Calculated properties

We ran r²SCAN on a 2D sheet of ReWSeS3 (uniaxial strain of -1% parallel to the shortest primitive vector) and found that its a is 3.151 angstrom, its lattice constant b is 5.639 angstrom, its ⟨dNN⟩ is 2.409 angstrom, its thickness t measured between outermost atomic centres is 3.276 angstrom, its shortest Re–neighbor distance in the first coordination shell is 2.370 angstrom and its maximum distance from Re to its first-shell neighbors is 2.536 angstrom.

In experiments on GaNbO4 (C2/m), a = 12.66, b = 3.792, c = 6.615 Å (diffraction, on the paper's own axes). We ran r²SCAN on GaNbO4 (space group C2/m) and found that its a is 12.51 angstrom, its lattice constant b is 3.796 angstrom, its cell parameter along the c axis is 6.631 angstrom, its density is 5.022 g/cc, its ⟨dNN⟩ is 1.885 angstrom and its ∠(a, c) of the conventional cell is 107.9 deg.

When AlIn3GaN5 (space group R3m) (uniaxial strain ∥ [11-20]: -0.75%) is calculated with HSE, the a is 3.367 angstrom, the cell parameter along the c axis is 41.64 angstrom, the density is 6.264 g/cc, the ⟨dNN⟩ is 2.014 angstrom, the shortest Ga–neighbor distance in the first coordination shell is 1.920 angstrom and the maximum distance from Ga to its first-shell neighbors is 2.039 angstrom.

When Ga7AlAs2Sb6 (space group Pm) (+2.4% biaxial strain in the (001) plane) is calculated with r²SCAN, the a is 8.740 angstrom, the lattice constant b is 4.370 angstrom, the cell parameter along the c axis is 11.75 angstrom, the density is 5.163 g/cc, the ⟨dNN⟩ is 2.589 angstrom and the shortest Sb–neighbor distance in the first coordination shell is 2.631 angstrom.

In the lab, unstrained Ti2MgO4 (spinel, Fd-3m) shows a = 8.474 Å (normal spinel) and a density of 4.05 g/cm³ (pycnometry). We ran r²SCAN on spinel Ti2MgO4 (uniaxial strain ∥ [111]: +2.4%) and found that its a is 8.486 angstrom, its density is 4.004 g/cc, its ⟨dNN⟩ is 1.985 angstrom, its shortest Ti–neighbor distance in the first coordination shell is 2.051 angstrom, its maximum distance from Ti to its first-shell neighbors is 2.056 angstrom and its mean ε_trans is -0.800 %.

When Bi2Ba2O7 (space group C2/m) (-3.6% (010) biaxial strain) is calculated with r²SCAN, the a is 7.076 angstrom, the lattice constant b is 11.94 angstrom, the cell parameter along the c axis is 5.639 angstrom, the density is 5.766 g/cc, the ⟨dNN⟩ is 2.112 angstrom and the shortest Ba–neighbor distance in the first coordination shell is 2.576 angstrom.

When Al3FeSc4 (space group P4/mmm) (+2.4% (001) biaxial strain) is calculated with r²SCAN, the a is 3.316 angstrom, the cell parameter along the c axis is 13.43 angstrom, the density is 3.561 g/cc, the ⟨dNN⟩ is 2.862 angstrom, the shortest Al–neighbor distance in the first coordination shell is 2.913 angstrom and the maximum distance from Al to its first-shell neighbors is 3.544 angstrom.

We ran PBE+U on AuGd2As3 (space group Pnma) and found that its a is 8.076 angstrom, its lattice constant b is 4.210 angstrom and its cell parameter along the c axis is 16.27 angstrom.

When NbHfS3Te (space group P3m1) (uniaxial strain ∥ [1-100]: -0.75%) is calculated with r²SCAN+rVV10, the a is 3.553 angstrom, the cell parameter along the c axis is 12.31 angstrom, the density is 6.083 g/cc, the ⟨dNN⟩ is 2.559 angstrom, the shortest Hf–neighbor distance in the first coordination shell is 2.484 angstrom and the maximum distance from Hf to its first-shell neighbors is 2.485 angstrom.

We ran PBE+U on Co3Rb2CsF9 (space group C2) and found that its a is 10.65 angstrom, its lattice constant b is 6.156 angstrom, its cell parameter along the c axis is 8.393 angstrom and its ∠(a, c) of the conventional cell is 115.2 deg.

We ran r²SCAN on GaAgSO (space group C2) and found that its a is 7.799 angstrom, its lattice constant b is 9.100 angstrom, its cell parameter along the c axis is 5.120 angstrom, its density is 5.466 g/cc and its ⟨dNN⟩ is 2.125 angstrom.

We ran GGA-PBEsol on Sc2Gd2O (space group P4/mmm) (under 8 GPa pressure) and found that its a is 4.799 angstrom, its cell parameter along the c axis is 4.159 angstrom, its density is 7.288 g/cc, its ⟨dNN⟩ is 2.427 angstrom and its average Gd-site bond length (2 nearest neighbors) is 2.399 angstrom.

We ran GGA-PBEsol on VNiCo4S8 (space group R3m) and found that its a is 6.696 angstrom, its cell parameter along the c axis is 15.34 angstrom, its density is 5.032 g/cc and its ⟨dNN⟩ is 2.134 angstrom.

We ran r²SCAN on WNb2Si3C6 (space group P3m1) (uniaxial strain ∥ [1-100]: -2%) and found that its a is 3.142 angstrom, its cell parameter along the c axis is 16.46 angstrom, its density is 6.129 g/cc, its ⟨dNN⟩ is 1.943 angstrom, its shortest Si–neighbor distance in the first coordination shell is 1.896 angstrom and its maximum distance from Si to its first-shell neighbors is 1.927 angstrom.

We ran r²SCAN on SnNb2Ti (space group P4_2/mmc) and found that its a is 5.246 angstrom, its cell parameter along the c axis is 5.353 angstrom, its density is 7.944 g/cc and its ⟨dNN⟩ is 2.682 angstrom.

We ran r²SCAN+rVV10 on MoZrPtSe6 (space group P3m1) and found that its a is 3.634 angstrom, its cell parameter along the c axis is 17.73 angstrom, its density is 7.009 g/cc and its ⟨dNN⟩ is 2.582 angstrom.

When VAuF6 (space group R-3) (uniaxial strain ∥ [0001]: +2%) is calculated with HSE, the a is 5.422 angstrom, the cell parameter along the c axis is 15.26 angstrom, the density is 4.640 g/cc, the ⟨dNN⟩ is 1.870 angstrom, the shortest Au–neighbor distance in the first coordination shell is 2.487 angstrom and the maximum distance from Au to its first-shell neighbors is 2.487 angstrom.

When Ga2Co4TaMg (space group P4/mmm) is calculated with r²SCAN, the a is 4.161 angstrom, the cell parameter along the c axis is 5.778 angstrom, the density is 9.634 g/cc, the ⟨dNN⟩ is 2.527 angstrom, the shortest Mg–neighbor distance in the first coordination shell is 2.544 angstrom and the maximum distance from Mg to its first-shell neighbors is 2.544 angstrom.

When Al2Zr2TeSe (space group P4mm) is calculated with r²SCAN, the a is 4.557 angstrom, the cell parameter along the c axis is 6.355 angstrom, the density is 5.573 g/cc, the ⟨dNN⟩ is 2.681 angstrom, the shortest Se–neighbor distance in the first coordination shell is 2.542 angstrom and the maximum distance from Se to its first-shell neighbors is 3.225 angstrom.

We ran GGA-PBEsol on Fe5Ni6Al (space group Immm) and found that its a is 3.532 angstrom, its lattice constant b is 7.031 angstrom, its cell parameter along the c axis is 10.53 angstrom, its density is 8.359 g/cc and its ⟨dNN⟩ is 2.446 angstrom.

When SnCsSbBr6 (space group P312) is calculated with r²SCAN, the a is 7.495 angstrom, the cell parameter along the c axis is 8.075 angstrom, the density is 3.605 g/cc and the ⟨dNN⟩ is 2.933 angstrom.

When a 2D sheet of WNbTe4 is calculated with r²SCAN, the a is 3.624 angstrom, the lattice constant b is 6.271 angstrom, the ⟨dNN⟩ is 2.745 angstrom, the thickness t measured between outermost atomic centres is 3.780 angstrom, the shortest Nb–neighbor distance in the first coordination shell is 2.786 angstrom and the maximum distance from Nb to its first-shell neighbors is 2.826 angstrom.

We ran HSE on AlB2N2P (space group P3m1) and found that its a is 2.963 angstrom, its cell parameter along the c axis is 14.79 angstrom, its density is 3.176 g/cc, its ⟨dNN⟩ is 1.703 angstrom, its shortest B–neighbor distance in the first coordination shell is 1.519 angstrom and its maximum distance from B to its first-shell neighbors is 1.964 angstrom.

We ran r²SCAN on Ba3Ge2Si2 (space group Immm) and found that its a is 4.192 angstrom, its lattice constant b is 5.092 angstrom, its cell parameter along the c axis is 19.25 angstrom, its density is 4.958 g/cc, its ⟨dNN⟩ is 2.884 angstrom and its shortest Ge–neighbor distance in the first coordination shell is 2.495 angstrom.

We ran r²SCAN+D3(BJ) on C14H4S12 (space group P-1) (+2.4% (010) biaxial strain) and found that its a is 6.291 angstrom, its lattice constant b is 6.321 angstrom, its cell parameter along the c axis is 12.62 angstrom, its density is 1.971 g/cc, its ⟨dNN⟩ is 1.439 angstrom and its shortest H–neighbor distance in the first coordination shell is 1.084 angstrom.

When Al2SrAs2 (space group R-3m) is calculated with r²SCAN, the a is 4.046 angstrom, the cell parameter along the c axis is 26.24 angstrom, the density is 3.903 g/cc and the ⟨dNN⟩ is 2.660 angstrom.

We ran r²SCAN on Ni5Pt2Fe2Mn (space group P4/mmm) and found that its a is 2.650 angstrom, its cell parameter along the c axis is 17.49 angstrom, its density is 11.49 g/cc and its ⟨dNN⟩ is 2.538 angstrom.

Measurements on MoFeSr2O6 (double perovskite, P4/mmm) find a density of 5714 kg/m³. When MoFeSr2O6 (space group P4/mmm) is calculated with r²SCAN (remark: doubtful), the a is 5.602 angstrom, the cell parameter along the c axis is 3.945 angstrom, the density is 5.673 g/cc and the ⟨dNN⟩ is 2.113 angstrom.

When TaLaN2O (space group Fmmm) is calculated with r²SCAN, the a is 7.916 angstrom, the lattice constant b is 8.032 angstrom, the cell parameter along the c axis is 8.274 angstrom, the density is 9.189 g/cc, the ⟨dNN⟩ is 2.148 angstrom and the shortest O–neighbor distance in the first coordination shell is 2.039 angstrom.

We ran GGA-PBEsol on Ni5Co (space group P2/m) and found that its a is 4.247 angstrom, its lattice constant b is 2.440 angstrom, its cell parameter along the c axis is 6.002 angstrom, its density is 9.408 g/cc, its ⟨dNN⟩ is 2.437 angstrom and its ∠(a, c) of the conventional cell is 90.24 deg.

When Al3Ni2Co (space group P-3m1) is calculated with r²SCAN, the a is 4.033 angstrom, the cell parameter along the c axis is 4.942 angstrom, the density is 6.136 g/cc and the ⟨dNN⟩ is 2.450 angstrom.

Experiment gives C16H28N2O2Zn (C2) a = 21.57, b = 5.671, c = 17.928 Å (single crystal, 110 K, single-crystal X-ray diffraction, on the paper's own axes). We ran HSE06+D3 on C16H28N2O2Zn (space group C2) and found that its a is 21.27 angstrom, its lattice constant b is 5.651 angstrom, its cell parameter along the c axis is 17.42 angstrom, its density is 1.367 g/cc, its ⟨dNN⟩ is 1.141 angstrom and its ∠(a, c) of the conventional cell is 126.7 deg.